Calculated properties

| Formula | Space group | Case | Functional | Remark | Result | observed |
|---|---|---|---|---|---|---|
| zinc-blende mercury(II) sulfide | - | +3.6% uniaxial strain along [110], other dimensions held | r2SCAN | - | calculated energy band gap 0.00 eV | HgS (F-43m): optical gap = 0.54 eV (film, absorption edge from transmission and reflection) |
| Co6Sn5Al | #65 | +1.2% biaxial strain in the (010) plane | HSE06 | - | calculated energy band gap 0.00 eV | - |
| Rb2SnSe2O8 | R-3m | - | revTPSS | - | conduction-band effective mass 0.58 m₀ | - |
| ordered Ti3Al0.5Ga0.5N | #38 | - | PBEsol | - | volume per atom 13.4 Å^3/atom | - |
| ordered In0.6Al0.4P0.6As0.4 | #160 | - | PET-OMAD-S (machine-learned potential) | - | elastic stiffness c44 27.72 GPa; Poisson's ratio (Hill) 0.293; empirically estimated Vickers hardness 4.790 GPa; polycrystalline longitudinal sound velocity 4.978 km/s; isotropic aggregate VS 2.695 km/s; Debye temperature derived from elastic moduli 308.8 K | - |
| C26H16 | #2 | at 0.5 GPa | r²SCAN+D3(BJ) | - | volume per atom 8.5 Å^3/atom | C26H16 (P-1) at ambient pressure: volume = 9.36 Å³/atom (123 K, diffraction) |
| Ba3IrO5 | #71 | - | MACE-MPA-0 (machine-learned potential) | - | bulk modulus 91 GPa | - |
| Hf2MnAu9 | #123 | on the lattice of Nb2MnAu9 | PBEsol | - | bulk modulus 179 GPa | - |
| Na2InScSe4 | #82 | - | OFR2 | - | ΔHf -1.17 eV per atom | - |
| C26H26S2 | #2 | at 2 GPa | r²SCAN+D3(BJ) | doubtful | conduction-band effective mass 2.62 m₀ | - |
| NiV2Ge2 | C2/m | - | PBEsol | doubtful: the average over energy may be far from the value at the Fermi level itself, and can even change the other way | N(E) within ~0.2 eV of EF 0.751 states/eV per atom | - |
| CrIr7 | #225 | +1.5% biaxial strain in the (111) plane | PET-OMat-S (machine-learned potential) | - | strain energy 13.43 meV/atom; average in-plane stress (tensile positive) 9.732 GPa | - |